When K2Tl4(CO3)3 (Cm) is calculated with r2SCAN meta-GGA, the magnetic moment is 0.00 μB/atom. We ran vdW-DF3-opt2 on BiTeI (Pnma) and found that its density is 7.03 g/cm³ and its energy above competing phases is 34 meV/atom. Experimentally, BiTeI (P3m1) has a density of 6.91 g/cm³ (experimental density). We ran r²SCAN+U+rVV10 on Rb2LiMnCl6 (I4/mmm) and found that its volume is 24.1 Å³/atom. When K2NiPdF6 (Fm-3m) is calculated with DFT (PBE), the formation energy is -2.02 eV/atom. When HgFe2VO6 (P-1) is calculated with r²SCAN+U, the formation energy is -1.67 eV/atom. We ran r2SCAN meta-GGA on La2BeO4 (P21/m) and found that its density is 6.08 g/cm³, its energy above competing phases is 64 meV/atom and its cohesive energy is 6.71 eV/atom. When Gd2CH2 (P-3m1) is calculated with r2SCAN meta-GGA, the largest atomic moment is 6.89 μB, the magnetisation is 2.24 T, the size of the spin polarisation at Fermi level is 99 % and the lead of parallel spins over the best other order is 4.3 meV per magnetic atom. We ran r2SCAN meta-GGA on irarsite (IrAsS) (P213) and found that its density is 10.13 g/cm³, its energy above competing phases is 6 meV/atom and its cohesive energy is 5.01 eV/atom. Experiment gives IrAsS (pyrite type, Pa-3) a density of 10.23 g/cm³ (298 K, X-ray density). We ran r²SCAN+U on CoMn3O8 (Pm) and found that its density is 4.97 g/cm³ and its energy above competing phases is 46 meV/atom. We ran vdW-DF3-opt2 on KDyS2 (R-3m) and found that its volume is 25.2 Å³/atom. Measurements on it find a volume of 25.68 Å³/atom (294 K, diffraction). When Rb2SiF6 (P-3m1) is calculated with HSE06 hybrid DFT, the calculated band gap is 9.69 eV. When OsV2O6 (P21) is calculated with r2SCAN meta-GGA, the largest atomic moment is 0.87 μB, the magnetisation is 0.00 T, the size of the spin polarisation at Fermi level is 0.0 % and the lead of parallel spins over the best other order is -15.4 meV per magnetic atom. When V2IBr3 (Pc) is calculated with r2SCAN meta-GGA, the lead of parallel spins over the best other order is 3.2 meV per magnetic atom. We ran HSE06 hybrid DFT on Cs2As4O7 (C2) and found that its calculated band gap is 4.55 eV. When CaNi4Si2 (I4/mcm) is calculated with r2SCAN meta-GGA, the magnetic moment is 0.00 μB/atom. When Sc4Ir2Ga3 (P-3m1) is calculated with DFT (PBE), the volume is 18.6 Å³/atom.